Computed values

Formula; Space group; System; Functional; Remark; Result; measured
Ag8Cd3InCmSn3Te12S4; Pm; -; r2SCAN+rVV10; -; bulk modulus 42 GPa; -
Na2C2O4; P2_1/c; -; r2SCAN+rVV10; -; average volume per atom 11.3 Å³/atom; volume = 11.71 Å³/atom (140 K, diffraction)
ScGa3Al2 intermetallic; P-3m1; (20-21) facet; DFT (r2SCAN); -; workfunction 4.16 eV; -
sodium manganese oxide NaMn3O7; R-3; neutral O vacancy defect; DFT (r2SCAN); -; change in total cell magnetization due to one vacancy 2 μ_B; -
KCa2Ta3O10; P-1; no spin; DFT (r2SCAN); -; average volume per atom 13.9 Å³/atom; -
GaZnMgS3Cl; P2_1/c; -; hybrid DFT (HSE06); -; average volume per atom 22.6 Å³/atom; -
Ag4SbTe; R3m; -; r2SCAN+rVV10; -; net spin moment 0.00 μ_B/atom; -
samarium titanium oxide SmTiO3; Pnma; -; hybrid DFT (HSE06); 4f levels left out; computed VBM–CBM gap 1.96 eV; -
magnesium copper silicide Mg2Cu3Si; P4_132; -; DFT (r2SCAN); -; enthalpy of formation -0.23 eV atom⁻¹; -
lithium cadmium indium sulfide LiCd2InS4; P2/m; element: H; HSE06+D3; -; "average binding energy of interstitial H -0.27 eV; volume increase of the H-filled structure relative to the unfilled host 2.7 %; computed electronic band gap with the voids filled by H atoms 2.36 eV"; -
tantalum sulfide TaS2; P6_3/mmc; spin-unpolarized; DFT (r2SCAN); -; enthalpy of formation -1.19 eV atom⁻¹; TaS2 (P63/mmc): formation enthalpy = -354 kJ/mol (powder, Kubaschewski's thermochemical tables)
copper nickel telluride CuNi2Te2; Pmm2; (010) facet, spin-unpolarized; r2SCAN+rVV10; -; workfunction 4.63 eV; -
Ba4CaGe2Bi; I4/mcm; -; a learned potential, harmonic, on a structure that the potential relaxed and DFT didn't; -; "lowest Γ-point optical phonon frequency from a machine-learned potential (negative if imaginary) 40 cm-1; highest zone-centre mode wavenumber from an ML force field neglecting LO/TO splitting 164 cm-1; MLIP-predicted frequency of the softest cell-doubling mode (negative for an unstable mode) -26 cm-1; MLIP minimum phonon frequency ω_min (negative if imaginary, otherwise 0) -26 cm-1; highest phonon frequency from a machine-learned interatomic potential 167 cm-1"; -
GaAlSe3; Cm; (310) surface; DFT (r2SCAN); -; surface energy σ 0.37 J/m2; -
lithium iridium tin germanide LiIr2Sn2Ge2; Cmce; -; DFT (r2SCAN); -; "shear modulus G 44 GPa; modulus of elasticity 120 GPa"; -
lutetium hafnium oxide Lu2Hf2O7; Ama2; (110) facet, against: InP; HSE06, as a correction to r2SCAN; -; "ionization energy I from DFT-HSE06 7.46 eV; HSE06 electron affinity 2.17 eV"; -
VSiO3; C2/c; -; DFT (r2SCAN); -; "largest atomic magnetic moment 2.20 μ_B; volume magnetization μ0M 0.00 T; magnetic energy difference ΔE = E_other − EFM (lowest-energy other order) -193 meV per magnetic atom"; -
CsSbTeSe; R3m; -; r2SCAN+rVV10; -; enthalpy of formation -0.70 eV atom⁻¹; -
ilmenite-type TiNiO3; -; -; DFT (r2SCAN); -; enthalpy of formation -2.48 eV atom⁻¹; formation enthalpy = -1202 kJ/mol (298 K, Kubaschewski's thermochemical tables)
BeRb2SiO4; F-43m; -; G0W0 from r2SCAN (with r2SCAN's spin-orbit coupling added); -; "computed smallest direct gap from G0W0 with spin-orbit coupling 7.92 eV; lowest direct bandgap relative to the fundamental bandgap (one-shot GW with spin-orbit interaction) 0.00 eV"; -
Ba3PdNb2O9; P-3m1; -; hybrid DFT (HSE06); -; computed VBM–CBM gap 3.14 eV; -
MgRuAl2 intermetallic; P4/mmm; -; DFT (r2SCAN); -; bulk modulus 110 GPa; -
cesium copper vanadium selenide Cs2CuVSe4; Fddd; -; hybrid DFT (HSE06); -; "computed lowest direct bandgap 2.32 eV; computed E_gap with SO coupling 1.95 eV"; -
BaTaF6; R-3; -; DFT (r2SCAN); -; enthalpy of formation -3.66 eV atom⁻¹; -
AgSrAsO4; Cmcm; temperature: 300; self-consistent phonons (a learned potential corrected by r2SCAN, on DFT's structure as the potential relaxed it when warm); -; "lowest static mode wavenumber in the superlattice at 300 K from SCPH using an r2SCAN-corrected machine-learned force field -22 cm-1; static ω of the softest cell-doubling phonon (T = 300 K, SCPH, r²SCAN-corrected ML potential) -22 cm-1; static frequency of the lowest-lying zone-centre optic mode at 300 K by SCPH with an interatomic potential corrected to the r2SCAN level 34 cm-1; lattice anharmonicity σ for thermal plus zero-point displacements at 300 K by SCPH with an r2SCAN-corrected machine-learning force field 0.27; V(300 K) from SCPH with an ML potential corrected to r²SCAN 15.31 Å³/atom; σ^A (300 K, SCPH, r2SCAN-corrected MLIP, no zero-point motion) 0.28"; -
TiTlLi2CsO4; P-1; -; r2SCAN+rVV10; -; net spin moment 0.00 μ_B/atom; -
Rb2CaSiO4; I-4; start: r²SCAN; GW (G0W0 from r2SCAN); -; computed VBM–CBM gap 6.35 eV; -
Cs2YSb4O12F; R-3; -; HSEsol; -; net spin moment 0.00 μ_B/atom; -
Hg2Mg2Ag3Tl5Na2S14; C2/m; (711) facet; DFT (r2SCAN); -; IP 5.21 eV; -
gallium sulfide Ga2S3; P4_2nm; -; HSEsol; -; enthalpy of formation -0.71 eV atom⁻¹; Ga2S3 (Cc): formation enthalpy = -122.8 kcal/mol, or -1.065 eV/atom (298 K)
ruthenium tantalum tungsten oxide Ru2TaWO8; Imm2; (010) facet; DFT (r2SCAN); -; workfunction 5.40 eV; -
ScPt; P63/mmc; -; DFT (r2SCAN); -; net spin moment 0.00 μ_B/atom; -